{"compound": "TlLiK2Cl6", "space_group": "Fm-3m, #225", "method": "HSE06", "calculated direct band gap [eV]": 2.946}
{"compound": "Li2PdAl", "space_group": "F-43m", "method": "optPBE-vdW", "average DOS within approximately ±0.2 eV of the Fermi level [states/eV per atom]": 0.379, "average band velocity magnitude at E_F [10⁵ m/s]": 8.294, "orientationally averaged unscreened plasma frequency [eV]": 7.277, "bulk resistivity × MFP, directional mean [10⁻¹⁶ Ω m²]": 8.418}
{"compound": "Sc2N", "space_group": "P63mc", "method": "r²SCAN", "a [Å]": 3.226, "c [Å]": 10.70, "D_calc [g cm⁻³]": 3.580, "average distance from each atom to its closest neighbor [Å]": 2.218, "minimum pair distance r_min around Sc sites [Å]": 2.204}
{"compound": "Ga7P3As3Sb", "space_group": "R3m, #160", "method": "r²SCAN", "a [Å]": 3.988, "c [Å]": 68.49, "D_calc [g cm⁻³]": 4.898, "average distance from each atom to its closest neighbor [Å]": 2.411}
{"compound": "Ag3Pt5", "space_group": "R-3m, #166", "method": "EAM (force field)", "single-crystal elastic constant C44 [GPa]": 54.13, "Poisson's ratio (Voigt–Reuss–Hill average)": 0.376, "speed of sound (longitudinal, polycrystalline) [km s⁻¹]": 4.214, "polycrystalline shear wave velocity [km s⁻¹]": 1.878, "Debye temperature derived from elastic moduli [K]": 255.1}
{"compound": "ZnMg2O3", "space_group": "Immm, #71", "system": "+1.2% shear, axes [010] and [100]", "method": "LDA", "total energy per atom referenced to zero strain [meV/atom]": 0.535, "stress in shear [GPa]": 1.569}
{"compound": "VPd2", "space_group": "Immm", "method": "r2SCAN+SOC", "calculated bandgap energy [eV]": 0.00}
{"compound": "Ga2Al3Sb2As3", "space_group": "Cm, #8", "method": "r²SCAN", "average nearest-neighbor distance around Al (CN = 4) [Å]": 2.529, "average nearest-neighbor distance around Ga (CN = 4) [Å]": 2.560}
{"compound": "Ca2V2O7 (calcium pyrovanadate)", "space_group": "P-1, #2", "system": "+2% biaxial strain parallel to (001)", "method": "r2SCAN+D3(BJ)-ATM", "calculated direct band gap [eV]": 3.172, "experiment": "unstrained Ca2V2O7 (P-1): band gap = 2.67 eV (powder, UV-visible absorption edge)"}
{"compound": "InRu2Ti", "space_group": "Fm-3m, #225", "method": "r²SCAN", "electron-phonon resistivity at 300 K [μΩ cm]": 37.1}
{"compound": "CaFe2Al3", "space_group": "P4/mmm", "system": "+3.38% shear strain between [110] and [001]", "method": "r²SCAN", "minimum optical phonon frequency ω_min at the Γ point (imaginary modes negative) [cm-1]": 116.9}
{"compound": "Sc2Y4C3", "space_group": "C2/m, #12", "method": "HSE06", "formation energy [eV/atom]": -0.46}
{"compound": "Mn2NiPt9", "space_group": "P-3m1", "system": "+2.4% biaxial strain in the (0001) plane", "method": "PBEsol", "remark": "without LO-TO splitting", "highest-frequency Γ mode without LO–TO splitting [cm-1]": 219}
{"compound": "Sr2SH2", "space_group": "I4/mmm", "method": "LMBJ", "CBM effective mass [mₑ]": 0.61}
{"compound": "BiCaS2Cl", "space_group": "C2/m, #12", "method": "r²SCAN", "a [Å]": 13.34, "b [Å]": 4.011, "c [Å]": 9.998, "D_calc [g cm⁻³]": 4.331, "average distance from each atom to its closest neighbor [Å]": 2.676, "angle between the a and c axes of the conventional cell [°]": 92.05}
{"compound": "hexagonal magnesium diboride", "method": "r²SCAN", "average DOS within approximately ±0.4 eV of the Fermi level [states/eV per atom]": 0.214, "orientationally averaged unscreened plasma frequency [eV]": 7.127, "free-carrier plasma energy in the ab plane [eV]": 7.256, "unscreened plasma frequency along c [eV]": 6.863, "bulk resistivity × MFP, directional mean [10⁻¹⁶ Ω m²]": 9.232, "basal-plane resistivity scaling figure of merit (ρ_0λ) [10⁻¹⁶ Ω m²]": 8.621, "experiment": "plasma energy = 6.3 eV (in the basal plane, 295 K, ellipsometry and reflectivity), plasma energy = 6.3 eV (roughly, along c, from the spectral weight below 1.7 eV, at room temperature, by ellipsometry and reflectivity, on a single crystal)"}
{"compound": "CdNaCsTe2", "space_group": "I-4m2, #119", "method": "SCAN+rVV10", "CBM effective mass [mₑ]": 0.19}
{"compound": "Ir4YSc", "space_group": "F-43m, #216", "method": "PET-MAD-S 1.6 (machine-learned potential)", "B_0 [GPa]": 182}
{"compound": "ScGdO2", "space_group": "R-3m, #166", "system": "at 4 GPa", "method": "PBEsol", "largest local magnetic moment (spin contribution) [Bohr magnetons]": 6.838}
{"compound": "ZrNb2C3", "space_group": "Immm, #71", "method": "r²SCAN", "formation energy [eV/atom]": -0.83}
{"compound": "CuMnCo2Sc2Ge4", "space_group": "C222, #21", "method": "PBEsol", "minimum optical phonon frequency ω_min at the Γ point (imaginary modes negative) [cm-1]": 72.00}
{"compound": "In3BN3P", "space_group": "P3m1, #156", "system": "+2% (11-20) biaxial strain, out-of-plane dimension fixed", "method": "HISS", "calculated bandgap energy [eV]": 0.38}
{"compound": "Al2Co2Ge", "space_group": "P-3m1, #164", "method": "PBEsol+DMFT", "largest local d moment surviving at long times in the paramagnet [Bohr magnetons]": 0.134, "maximum instantaneous local moment of a d shell [Bohr magnetons]": 1.330, "ratio of the quasiparticle effective mass to the band mass": 1.295}
{"compound": "Pb2TlRbCl6", "space_group": "R3, #146", "method": "LAK", "direction-averaged hole mass m_h (harmonic mean) [mₑ]": 0.474}